First-principles data

formula & symmetry & case & functional & remark & mean atomic volume [Å³/atom] & experiment \\
\hline
cubic DyPtBi & F-43m, no. 216 & - & r2SCAN & - & 25.2 & - \\
rhombohedral InGaO3 & R-3, no. 148 & -2.4% biaxial strain in the (0001) plane & PET-MAD-S 1.6 (machine-learned potential) & - & 10.8 & unstrained InGaO3 (P63/mmc): volume 11.42 Å³/atom (diffraction) \\
Ag4PdNiSn2 & Pm & -1% biaxial strain in the (001) plane & MACE-MPA-0 (machine-learned potential) & - & 17.7 & - \\
orthorhombic RuCr2MoN4 & Pmm2, no. 25 & - & PBEsol & - & 8.9 & - \\
tetragonal TaNb3Co8 & P-4m2, no. 115 & -1% biaxial strain in the (001) plane & LDA & - & 11.8 & - \\
tetragonal CdZn4Te5 & I-4m2, no. 119 & - & PET-OMat-S (machine-learned potential) & - & 30.8 & - \\
CrTiN2 & P4/mmm & -3% uniaxial strain along [001] & PBE & - & 9.1 & - \\
trigonal Au2BiInO4 & P-3m1, no. 164 & - & PBEsol & - & 16.3 & - \\
La2ZnTiO6 & R-3 & - & PBEsol & - & 12.1 & La2ZnTiO6 (P21/c): volume 12.33 Å³/atom (diffraction) \\
monoclinic MnFe4Ni11 & Cm, no. 8 & +1.2% biaxial strain in the (010) plane & MEAM (force field) & - & 11.4 & - \\
rhombohedral CrZrCN & R3m, no. 160 & -1% biaxial strain in the (0001) plane & SevenNet-0 (machine-learned potential) & not the ground state & 10.6 & - \\
rhombohedral BaTiO3 & - & -2% uniaxial strain along [0001] & PBE & - & 13.3 & unstrained BaTiO3 (R3m): volume 12.84 Å³/atom (diffraction) \\
triclinic WSe3 & P-1, no. 2 & - & PET-OMAD-S (machine-learned potential) & - & 22.1 & - \\
tetragonal HfSnO4 & P-4m2, no. 115 & - & MACE-MPA-0 (machine-learned potential) & - & 11.5 & - \\
orthorhombic AlB2N3 & Cmc21, no. 36 & +1.6% biaxial strain in the (010) plane & MACE-MPA-0 (machine-learned potential) & - & 7.5 & - \\
Hf2Zr3N5 & R-3m & -0.5% uniaxial strain along [010] & PBE & - & 12.0 & - \\
orthorhombic CePtSi2 & Cmcm, no. 63 & -1% biaxial strain in the (100) plane & PBE & - & 18.8 & unstrained CePtSi2 (Cmcm): volume 18.99 Å³/atom (diffraction) \\
monoclinic Ru2PtNiGe4 & Pm, no. 6 & - & MACE-MPA-0+D3(BJ) (machine-learned potential) & - & 14.7 & - \\
rhombohedral Ta2Nb3N5 & R-3m, no. 166 & at 10 GPa & PBE & - & 10.5 & - \\
1T-HfSe2 & P-3m1, no. 164 & -1.5% biaxial strain in the (0001) plane & CHGNet 0.3.0+D3(BJ) (machine-learned potential) & - & 23.5 & - \\
trigonal HfSn4S10 & P-3m1, no. 164 & - & rVV10 & - & 23.4 & - \\
tetragonal SrZrO3 & P4/mbm, no. 127 & - & MACE-MPA-0 (machine-learned potential) & - & 14.4 & SrZrO3 (Pnma): volume 13.79 Å³/atom (diffraction) \\
orthorhombic Ta2O5 & Pmmn, no. 59 & -1.5% uniaxial strain along [001] & SevenNet-0 (machine-learned potential) & - & 14.0 & unstrained Ta2O5 (Pmmm): volume 12.73 Å³/atom (diffraction) \\
trigonal HfTiTa2Nb2C6 & P3m1, no. 156 & - & PET-OMat-S (machine-learned potential) & - & 11.3 & - \\